Simulation summary

| crystal | symmetry | system | measured | method | result |
|---|---|---|---|---|---|
| EuPtAl2 | R-3m | - | - | HSE06 | E_form -0.86 eV atom⁻¹ |
| monoclinic AlGaIn₂O₆ | No. 8 | - | - | SevenNet-0 (machine-learned potential) | E_form -1.91 eV atom⁻¹ |
| RuO2 | C2/m | +0.5% biaxial strain in the (001) plane | unstrained RuO2 (P42/mnm): volume 10.45 Å³/atom (diffraction) | r2SCAN | cell volume per atom 11.2 Å³/atom |
| trigonal SnV₂O₆ | No. 162 | spin-polarized, FM | - | LDA | electronic DOS in a window of about ±0.4 eV centered on the Fermi energy 0.523 states/eV per atom; spin polarization near the Fermi level 51.08 %; largest on-site spin moment 0.694 Bohr magnetons |
| orthorhombic TiCrBr₅ | No. 71 | - | - | TM | electronic DOS in a window of about ±0.2 eV centered on the Fermi energy 0.574 states/eV per atom; spin polarization near the Fermi level 99.82 %; largest on-site spin moment 3.903 Bohr magnetons |
| tetragonal ZnPt₂Fe | No. 123 | - | - | MACE-MPA-0 (machine-learned potential) | bulk modulus 193 GPa |
| trigonal Ni₂Fe | No. 164 | - | Ni2Fe (alloy, Fm-3m): saturation moment per atom 1.444 μB (2 K, SQUID) | BEEF-vdW | net magnetization 1.30 μ_B/atom |
| orthorhombic ZnCd₃S₃Se | No. 38 | - | - | HSE06+BSE | optical transition energy (median) 5.243 eV |